DFT results

tetragonal Mg2NbPd3 [P4/mmm, tetragonal]
functional: MACE-MPA-0 (machine-learned potential)
incompressibility: 118 GPa

orthorhombic Eu2Cu2In [Immm, orthorhombic]
functional: r2SCAN
longitudinal acoustic velocity (polycrystalline average): 3.228 km/s
polycrystalline shear wave velocity: 1.715 km/s
θD from the mean sound velocity: 199.5 K

RuO2 [P42/mnm]
functional: revTPSS
theoretical Eg: 0.00 eV
measured: band gap = 0 eV (rutile, metallic, no gap)

orthorhombic Pt2B [Pnnm, orthorhombic]
functional: PET-MAD-S 1.6 (machine-learned potential)
atomic volume: 13.1 Å^3/atom

rhombohedral TiMo2Nb3C3 [R3, rhombohedral]
functional: PBEsol
intrinsic resistivity at 300 K: 34.9 μΩ-cm

L12 Pt3Ag, ε_biax = +0.8% in the (001) plane
functional: PBEsol
Fermi-surface average of vF: 4.290 10⁵ m/s
strain energy: 1.184 meV/atom
mean biaxial stress (tension positive): 1.554 GPa

tetragonal Mg2LaZn2 [I4/mmm, tetragonal]
functional: PBEsol
atomic volume: 22.3 Å^3/atom

monoclinic Ga2Al2As3Sb [C2, monoclinic], ε_biax = -2% in the (001) plane
functional: GFN1-xTB (tight binding)
strain energy: 5.268 meV/atom
mean biaxial stress (tension positive): -1.827 GPa

trigonal BaNiZnF6 [P312, trigonal]
functional: M05-2X
total magnetic moment per atom: 0.22 μB per atom

orthorhombic TiNbMoGa [Cmm2, orthorhombic]
functional: PBEsol
remark: doubtful: it relaxed to a cell whose proportions differ from the given one's by over 8%
atomic volume: 15.8 Å^3/atom

monoclinic Ag3SnF7 [Cm, monoclinic]
functional: HSE06
theoretical Eg: 2.75 eV

cubic CaYAgZn [F-43m, cubic]
functional: r2SCAN
atomic volume: 23.7 Å^3/atom

A15 Nb
functional: SevenNet-l3i5 (machine-learned potential)
atomic volume: 18.8 Å^3/atom
measured: Nb (Im-3m): volume = 17.98 Å³/atom (diffraction)

tetragonal Ga3BP4 [P-4m2, tetragonal], ε_biax = +1.5% in the (001) plane
functional: PBEsol
atomic volume: 18.1 Å^3/atom

beta1-Cu3Al [Fm-3m], +2% biaxial strain in the (111) plane
functional: PBEsol
lowest optical phonon frequency at Γ (imaginary shown as negative): 141.8 1/cm

tetragonal Mg2CdZnSe4 [P-4m2, tetragonal]
functional: r2SCAN
lowest optical phonon frequency at Γ (imaginary shown as negative): 43.66 1/cm
directionally averaged lattice thermal conductivity κL at 300 K: 7.541 W/m-K
κ_lat ⊥ c at 300 K: 8.633 W/m-K
lattice thermal conductivity κL along c at 300 K: 5.356 W/m-K
isotropic average of the lattice thermal conductivity tensor at 300 K in the absence of isotopic disorder: 7.890 W/m-K

triclinic RbVOBr3Cl [P1, triclinic]
functional: r2SCAN+rVV10
theoretical Eg: 1.13 eV

Ga2AlPN2 [Imm2]
functional: PBEsol
average DOS within approximately ±0.2 eV of the Fermi level: 0.058 states/eV per atom
Hill shear modulus: 72.02 GPa
Hill-averaged Young's modulus: 184.5 GPa
Poisson's ratio (Voigt–Reuss–Hill average): 0.281
Vickers hardness predicted by an empirical model: 10.88 GPa
longitudinal acoustic velocity (polycrystalline average): 7.215 km/s

rhombohedral SnGeSTe [R3m, rhombohedral]
functional: MACE-MPA-0 (machine-learned potential)
atomic volume: 27.4 Å^3/atom

tetragonal Y2Zn [I4/mcm, tetragonal]
functional: PBEsol
remark: without LO-TO splitting
highest optical phonon frequency at Γ: 158 1/cm

rhombohedral KY2NbO6 [R3, rhombohedral]
functional: PBEsol
incompressibility: 114 GPa

Ca4BiS2I [I4/mmm]
functional: HSE06
atomic volume: 29.0 Å^3/atom

Ti3ZnC [Pm-3m]
functional: PET-OMat-S (machine-learned potential)
incompressibility: 144 GPa

tetragonal Au2Cu3 [I4/mmm, tetragonal]
functional: SevenNet-0 (machine-learned potential)
formation enthalpy: -0.01 eV per atom